Simulation summary

ordered AlAs₀.₅P₀.₅ (space group P4̄m2), under uniaxial strain of -3% in the [001] direction; DFT-PBE; calculated band gap: 1.17 eV
Ba₃HfTi₂O₉ (space group Amm2); DFT-PBEsol (remark: doubtful); orientationally averaged effective hole mass (harmonic average): 1.386 m0
Pb4Se3Te (space group C2/m), -0.75% biaxial strain in the (100) plane; GFN1-xTB (tight binding); volume: 26.7 Å3/atom
NbW₂MoS₈ (space group Pmm2), +3% (010) biaxial strain; r2SCAN+D3(BJ); cell parameter a: 3.309 Å; cell length b: 12.09 Å; lattice constant c: 5.735 Å; density ρ: 5.882 g/cm³; average nearest-neighbor distance: 2.433 Å; shortest S–neighbor distance in the first coordination shell: 2.420 Å
PbSi₅N₈ (space group Pm); DFT-PBEsol; mean distance between the lead site and the 4 closest atoms: 2.082 Å
BaCu₂As₂ (space group I4/mmm); optB88-vdW; average DOS within approximately ±0.2 eV of the Fermi level: 0.459 states/eV per atom
SrNb₂C₂ (space group P2/m), -1% (001) biaxial strain; DFT-PBEsol; average DOS within approximately ±0.2 eV of the Fermi level: 0.618 states/eV per atom; strain energy Es: 2.043 meV/atom; half-trace of the in-plane stress tensor (compression negative): -1.706 GPa
D03 Fe₃Ga; vdW-DF-C09 (remark: doubtful: it includes the strain energy of another functional's geometry); formation energy per atom: -0.07 eV atom⁻¹
double perovskite Y₂NiRuO₆; PBE+U; volume: 11.5 Å3/atom
ordered ZnS₀.₅Se₀.₅ (space group P3m1), -4.5% (0001) biaxial strain; Stillinger-Weber (force field); strain energy Es: 47.72 meV/atom; half-trace of the in-plane stress tensor (compression negative): -9.690 GPa
MgGe2HfO5 (space group P3m1); optB88-vdW; calculated lowest direct band-gap energy E_dir: 1.032 eV
RuCo₃Si₈ (space group R3̄m), +2.4% (0001) biaxial strain; SevenNet-0 (machine-learned potential); strain energy Es: 4.312 meV/atom; half-trace of the in-plane stress tensor (compression negative): 1.981 GPa
GeY₂S₄ (space group I4̄m2), under uniaxial strain of +1.5% in the [001] direction; DFT-PBE; calculated lowest direct band-gap energy E_dir: 1.297 eV
ordered Hf₀.₄Zr₀.₆C (space group R3̄m); MACE-MPA-0 (machine-learned potential); elastic stiffness coefficient c44: 195.3 GPa; Poisson's ratio (Voigt–Reuss–Hill average): 0.218; longitudinal sound speed in the polycrystalline material: 7.767 km s⁻¹; isotropic aggregate VS: 4.666 km s⁻¹; Debye temperature from elastic wave velocities: 654.0 K
K₄ZnP₂ (space group C222₁); DFT-PBEsol; volume: 30.4 Å3/atom; vs experimental value: K4ZnP2 (R-3m): volume = 34.53 Å³/atom (diffraction)
TaNbC2 (space group P-6m2), +0.8% biaxial strain in the (0001) plane; DFT (LDA); cell parameter a: 3.691 Å; lattice constant c: 4.355 Å; density ρ: 9.627 g/cm³; average nearest-neighbor distance: 2.131 Å; shortest C–neighbor distance in the first coordination shell: 2.131 Å; largest C–ligand distance in the first coordination shell: 2.178 Å
CdSnHg₂Se₄ (space group Pmmm), fixed CdSnHg₂S₄ cell; DFT-r2SCAN; average nearest-neighbor distance: 2.767 Å; mean distance between the selenium site and the 6 closest atoms: 2.785 Å
Ca₃Hf₃Cd₂C₂ (space group P4̄m2); SCAN; average DOS within approximately ±0.2 eV of the Fermi level: 0.806 states/eV per atom
SrFeCO2 (space group P4/mmm); DFT-PBE; cell parameter a: 4.048 Å; lattice constant c: 3.648 Å; density ρ: 5.208 g/cm³; average nearest-neighbor distance: 2.084 Å; shortest Sr–neighbor distance in the first coordination shell: 2.725 Å; largest Sr–ligand distance in the first coordination shell: 2.862 Å
CdGeCS (space group Pmm2); DFT-r2SCAN (remark: without LO-TO splitting); highest optical phonon frequency at Γ: 725 cm^-1
ordered Sn₀.₄Ge₀.₆Te (space group C2/m); MACE-MPA-0 (machine-learned potential) (remark: without LO-TO splitting); highest optical phonon frequency at Γ: 137 cm^-1
ZrGeSi₂O₈ (space group C2); DFT-PBEsol; cell parameter a: 7.427 Å; cell length b: 7.396 Å; lattice constant c: 7.379 Å; density ρ: 2.852 g/cm³; average nearest-neighbor distance: 1.673 Å; conventional unit-cell parameter β: 91.05 deg
Cr₂Nb₂C₃ (space group I4/mmm); DFT-PBEsol; magnetization M: 0.15 Bohr magnetons per atom
Li₂AuGa (space group F4̄3m); DFT-r2SCAN (remark: without LO-TO splitting); highest optical phonon frequency at Γ: 395 cm^-1